Calculated properties

formula	space group	case	measured	theory	remark	result
Cd2Zn3S4Se	R3m	-	-	DFT-PBE	-	lowest optical-branch frequency at the BZ center (negative for an imaginary mode) 33.54 cm^-1
beta-gallium(II) selenide	-	atomically thin sheet, 2L	-	PBE+D3(BJ)	-	energy of cleavage 0.3 J/m2
B4 zinc(II) oxide (10-10)	-	8.5-Å-thick slab	-	DFT-PBE	-	γ_surf 0.8 J/m2
niobium disulphide (NbS2)	-	neutral sulfur-on-niobium antisite defect (SNb) in a sheet, 36-site supercell, μ_S at the S-rich limit	-	PET-OMat-S (machine-learned potential)	-	E_form 1.4 eV
TiW (100)	Cmmm	4.7-Å-thick slab	-	DFT (LDA)	-	work function Φ 3.9 eV
ilmenite-type zinc metatitanate (0001)	-	9.2-Å-thick slab	-	DFT-PBE	doubtful: it includes the strain energy of another functional's geometry	γ_surf 0.5 J/m2
InGaAlAs3	Imm2	neutral vacant gallium site (VGa), 30-atom supercell, elemental reference states	-	SevenNet-0+D3(BJ) (machine-learned potential)	-	E_form 2.1 eV
In2GaN3 (100)	Cmc2_1	15.6-Å-thick slab	-	DFT-PBE	-	E_vac − E_VBM 5.2 eV
YIn3	-	film with its surfaces parallel to the (111) planes, around 11 Å in thickness	-	DFT-PBEsol	-	work function Φ 4.0 eV
zinc-blende aluminium phosphide (110)	F-43m	5.8-Å-thick slab	-	DFT-PBE	-	EA 5.2 eV
Ta2VC3 (10-10)	P-3m1	8.1-Å-thick slab	-	MACE-MPA-0 (machine-learned potential)	-	γ_surf 2.7 J/m2
ZrNbC2 (11-20)	R-3m	8.1-Å-thick slab	-	SevenNet-l3i5 (machine-learned potential)	-	γ_surf 2.7 J/m2
gold (Au)	Fm-3m	-	volume 16.96 Å³/atom (diffraction)	PET-OMAD-S (machine-learned potential)	-	mean atomic volume 17 Å3/atom
Pt2SSe3	Cm	neutral S-on-Pt antisite (next to 2 S and 4 Se), 36-atom cell	-	DFT-PBEsol	-	electronic density of states near the Fermi level (within about 0.4 eV) 0.241 states/eV per atom
FeNi6 (100)	C2/m	4.1-Å-thick slab	-	EAM (force field)	-	γ_surf 2.0 J/m2
HfZrGe2O8	C222	-	-	SevenNet-0 (machine-learned potential)	-	Hill shear modulus 51.00 GPa; VRH-averaged elastic modulus E 138.8 GPa
β-tin(IV) nitride	-	-	-	PET-MAD-S 1.6+D3(BJ) (machine-learned potential)	-	θ_D from the mean sound velocity 297.9 K
ordered Hf0.25Zr0.75O2	Amm2	neutral vacant oxygen site (VO) (site 4 of 6), supercell size: 24 atoms	-	DFT (LDA)	-	theoretical widest DOS gap near the Fermi level E_F 2.903 eV; theoretical energy gap between occupied and unoccupied states 0.911 eV
ordered Nb0.25Ta0.75O2	P4/mmm	indium on the niobium site (InNb), 1 out of 4	-	PET-MAD-S 1.6 (machine-learned potential)	doubtful: it relaxed to a cell whose proportions differ from the given one's by over 8%	energy of substitution 1.2 eV
yttrium monoaluminate (YAlO3)	R-3c	(11-20) face, 5.3-Å-thick slab	-	PET-OMat-S (machine-learned potential)	-	γ_surf 1.1 J/m2
MgMnGe (100)	P4/nmm	5.8-Å-thick slab	-	DFT-PBE	-	nearest-neighbor distance averaged over all atoms 2.556 Å; separation of the film's two opposite outermost atomic planes 4.163 Å; shortest nearest-neighbor distance 2.435 Å
delafossite PtCoO2 (11-20)	-	8.4-Å-thick slab	-	r²SCAN+rVV10	-	work function Φ 4.7 eV
ordered Hf0.25Zr0.75N	Pm-3m	-	-	MS2	-	formation energy -1.9 eV atom⁻¹
ordered Mg0.5Zn0.5Se	P3m1	-	-	DFT-PBE	-	theoretical lowest direct band-gap energy E_dir 1.568 eV